First-principles data

Formula & Space group & Case & Method & Remark & Volume [Å³ per atom] & experimental value \\
\hline
L12 InAg3 & Pm-3m, No. 221 & - & r2SCAN & - & 18.4 & volume 17.79 Å³/atom (diffraction) \\
BiKTe2 & R-3m, No. 166 & (0001)-plane biaxial strain: +0.8% & PBE & - & 38.4 & - \\
Ge2SSe & P4/nmm, No. 129 & - & PBEsol & - & 20.2 & - \\
high quartz (SiO2) & - & - & TPSS & - & 14.0 & volume 13.23 Å³/atom (diffraction) \\
Ru4NbTaTi2 & P4/mmm, No. 123 & (001)-plane biaxial strain: -1% & PET-OMat-S (machine-learned potential) & - & 15.2 & - \\
SnSiO4 & I41md, No. 109 & (001)-plane biaxial strain: -1.2% & rigid-ion Morse (force field) & - & 10.0 & - \\
NbIr2RuO8 & Cmm2, No. 35 & uniaxially strained by -0.8% along [001] & MACE-MPA-0 (machine-learned potential) & - & 11.4 & - \\
hcp Pd & P63/mmc, No. 194 & - & PW91 & - & 15.4 & Pd (Fm-3m): volume 14.71 Å³/atom (diffraction) \\
anti-CdI2-type Ti2O & P-3m1 & - & r2SCAN & - & 12.1 & - \\
Al2AsSb & P-4m2 & +2% uniaxial strain along [110] & PBE+D3(BJ) & - & 26.0 & - \\
NbTiO4 & Cmmm, No. 65 & (100)-plane biaxial strain: -3% & PET-OMAD-S (machine-learned potential) & - & 10.5 & - \\
SnTiPb2O6 & P4/mmm, No. 123 & pressure: 4 GPa & MACE-MPA-0+D3(BJ) (machine-learned potential) & - & 12.7 & - \\
Ga2S2Se & P-3m1, No. 164 & pressure: 1.5 GPa & rVV10 & - & 22.6 & - \\
GeBiSbS4 & I-4m2, No. 119 & - & PBEsol & - & 23.1 & - \\
MnHfSr2O6 & P4/mmm, No. 123 & (001)-plane biaxial strain: -2.4% & PET-OMat-S (machine-learned potential) & not the ground state & 12.6 & - \\
TiReS3Se & P3m1 & - & PBE+D3(BJ) & - & 18.3 & - \\